* Mg2TiO4 in Fd-3m, #227, lattice parameters set to Mg2SiO4 values: PBEsol+D3(BJ) static dielectric constant ε0 8.2; vs experiment: unstrained Mg2TiO4 (Fd-3m): static permittivity = 14 (ceramic, approximate)
* wurtzite AlAs: PBEsol static dielectric constant ε0 11.5; vs experiment: AlAs (zincblende, F-43m): static permittivity = 10.1 (300 K)
* CaBrCl in P2/m, -2.4% biaxial strain in the (001) plane: PBEsol static dielectric constant ε0 7.4
* Y2Hf2O5Se2 in I4/mmm, #139, under 4 GPa: PBEsol static dielectric constant ε0 14.3
* cubic CsI, -2.4% isotropic strain within the (110) plane: PBE static dielectric constant ε0 8.4; vs experiment: unstrained CsI (Pm-3m): static permittivity = 6.31 (298 K, at 1.6 kHz)
* β-LiGaO2: PBEsol static dielectric constant ε0 7.0; vs experiment: static permittivity = 8.5 (for longitudinal-wave transducer element)
* zinc-blende ZnS in F-43m: PBE static dielectric constant ε0 9.4; vs experiment: static permittivity = 8.9 (300 K, oscillator fit to infrared reflectivity)
* matlockite-type BaFI, +1.6% [100] uniaxial strain, lateral dimensions fixed: PBEsol static dielectric constant ε0 10.3; vs experiment: unstrained BaFI (P4/nmm): static permittivity = 8.8
* rock-salt NaCl in Fm-3m, #225: PBEsol static dielectric constant ε0 5.9; vs experiment: static permittivity = 6.12 (298 K, at 10 kHz)
* KO in P-62m, #189: PBE static dielectric constant ε0 7.3
* 1T-HfS2, +1.6% isotropic strain within the (0001) plane: PBE+D3(BJ) static dielectric constant ε0 30.3; vs experiment: unstrained HfS2 (P-3m1): static permittivity = 23.1 (in the basal plane, infrared reflectivity)
* rhombohedral LaAlO3 in R-3c, #167, +1% isotropic strain within the (11-20) plane: PBEsol static dielectric constant ε0 28.0; vs experiment: unstrained LaAlO3 (R-3c): static permittivity = 24.1 (single crystal, K11 and K33 about equal, at 145 GHz)
* rock-salt CaS in Fm-3m, #225: PBE+D3 static dielectric constant ε0 11.7; vs experiment: static permittivity = 9.3
* HfZrO4 in P-421m: PBE static dielectric constant ε0 34.4; vs experiment: Hf0.5Zr0.5O2 (orthorhombic Pca2_1 (ferroelectric), Pca21): static permittivity = 32 (film, 10 nm, 300 K, capacitance-electric field measurement)
* InGaAl2N4 in I-4, #82, uniaxial [100] strain of -1.2%: LDA static dielectric constant ε0 9.8
* Al2Se2ClBr in Pmm2, #25: PBE+D3(BJ) static dielectric constant ε0 14.2